Simulation summary

CsSiH3 (R3m); hybrid DFT (HSE06); calculated Eg^dir: 3.47 eV
K4Li3Be3(BF4)F12 (Cc); hybrid DFT (HSE06); calculated Eg^dir: 9.07 eV
NdAgTe2 (P2_12_12); hybrid DFT (HSE06) (remark: 4f levels left out); calculated Eg^dir: 1.20 eV
RbCu3S2 (C2/m); hybrid DFT (HSE06); calculated Eg^dir: 1.57 eV; mass density: 4.90 g/cm3; energy relative to competing phases: 65 meV per atom
BaSbClF6 (R3m); hybrid DFT (HSE06); calculated Eg^dir: 4.30 eV
Y(SeO3)F (P2_1/m); hybrid DFT (HSE06); calculated Eg^dir: 5.70 eV; mass density: 3.88 g/cm3; energy relative to competing phases: -12 meV per atom
MoTeO6 (R-3); hybrid DFT (HSE06); calculated Eg^dir: 3.47 eV
Ba2PbWO6 (R-3); hybrid DFT (HSE06); calculated Eg^dir: 3.09 eV; mass density: 7.85 g/cm3; energy relative to competing phases: 68 meV per atom
NbSeS3 (P-1); hybrid DFT (HSE06); calculated Eg^dir: 1.57 eV
RbLi3Cl4 (C2/m); hybrid DFT (HSE06); calculated Eg^dir: 6.78 eV
K2TeI4 (P4/mmm); hybrid DFT (HSE06); calculated Eg^dir: 1.68 eV
FLiBe (Li2BeF4) (Ama2); r2SCAN+rVV10; calculated Eg^dir: 7.83 eV
platinum diselenide (PtSe2) (P6_3mc); hybrid DFT (HSE06); calculated Eg^dir: 1.27 eV
Ag2GaSe2I (Cc); hybrid DFT (HSE06); calculated Eg^dir: 1.65 eV
CaMnCdP2 (P2_1/m); hybrid DFT (HSE06); calculated Eg^dir: 1.72 eV
α-MnSe (Fm-3m); hybrid DFT (HSE06); calculated Eg^dir: 3.07 eV; vs measured: MnSe (F-43m): band gap = 3.4 eV (film)
TlGeI2Cl (Cm); hybrid DFT (HSE06); calculated Eg^dir: 1.04 eV; calculated Eg (with SOC): 0.93 eV
ZrBrCl4 (P-1); hybrid DFT (HSE06); calculated Eg^dir: 3.14 eV
protoenstatite (magnesium metasilicate); hybrid DFT (HSE06); calculated Eg^dir: 6.63 eV; vs measured: MgSiO3 (enstatite, Pbca): band gap = 8.8 eV (300 K, normal-incidence specular reflectance)
thallium lead trichloride (TlPbCl3) (Cmcm); hybrid DFT (HSE06); calculated Eg^dir: 3.81 eV
Bi2ClF5 (Cm); vdW-DF-cx; calculated Eg^dir: 4.38 eV
Mg2CdAs2 (P3m1); hybrid DFT (HSE06); calculated Eg^dir: 0.95 eV; mass density: 4.75 g/cm3
GaPH2I2 (C222_1); hybrid DFT (HSE06); calculated Eg^dir: 3.66 eV
magnesium metaborate (MgB2O4) (R-3); hybrid DFT (HSE06); calculated Eg^dir: 7.98 eV
zinc squarate (ZnC4O4) (C2/m); DFT (r2SCAN); calculated Eg^dir: 2.29 eV
AlMoO4 (C2/m); hybrid DFT (HSE06); calculated Eg^dir: 2.25 eV
cesium hexafluorohafnate (Cs2HfF6) (P-3m1); PBE0; calculated Eg^dir: 10.15 eV; mass density: 5.02 g/cm3
K2SeO3 (P-3); hybrid DFT (HSE06); calculated Eg^dir: 5.97 eV
cesium tin fluoride (CsSnF3) (R3m); DFT (r2SCAN); calculated Eg^dir: 3.67 eV
LiAu2PS4 (I222); hybrid DFT (HSE06); calculated Eg^dir: 2.70 eV
SrZn2N2 (P-3m1); hybrid DFT (HSE06); calculated Eg^dir: 1.66 eV; vs measured: band gap = 1.6 eV (powder)
SrCaAl4As4 (P-3m1); r2SCAN+rVV10; calculated Eg^dir: 1.41 eV